First-principles data

| compound | space group | method | volume [Å³/atom] | expt. |
|---|---|---|---|---|
| hexagonal yttrium disilicide | - | hybrid DFT (HSE06) | 19.0 | volume 17.71 Å³/atom (diffraction) |
| calcite-type iron borate | R-3c | DFT (r2SCAN) | 8.9 | volume 8.95 Å³/atom (diffraction) |
| orthorhombic Ba2BiInSe5 | Cmc21 | rVV10 | 31.5 | volume 30.29 Å³/atom (293 K, diffraction) |
| monoclinic cesium bismuth telluride (CsBi4Te6) | C2/m | revPBE+D3 | 35.8 | volume 36.49 Å³/atom (293 K, diffraction) |
| zinc blende cadmium sulfide | F-43m | HSEsol | 24.6 | volume 24.81 Å³/atom (diffraction) |
| orthorhombic indium(I) iodide (InI) | Cmcm | hybrid DFT (HSE06) | 38.6 | volume 37.35 Å³/atom (diffraction) |
| fluorite-type cobalt disilicide | Fm-3m | r2SCANh | 12.4 | volume 12.87 Å³/atom (diffraction) |
| RbY(TeO3)2 | Pnma | hybrid DFT (HSE06) | 18.9 | volume 17.90 Å³/atom (298 K, diffraction) |
| FeSi-type chromium monosilicide | - | PBE+D3 | 11.7 | volume 12.33 Å³/atom (diffraction) |
| chernovite (yttrium arsenate) | - | LAK | 13.3 | volume 12.40 Å³/atom (diffraction) |
| monoclinic Pb3Bi(PO4)3 | Cc | HSE06+D3 | 14.5 | - |
| monoclinic Pb5S2I6 | C2/m | DFT (r2SCAN) | 37.5 | volume 35.26 Å³/atom (diffraction) |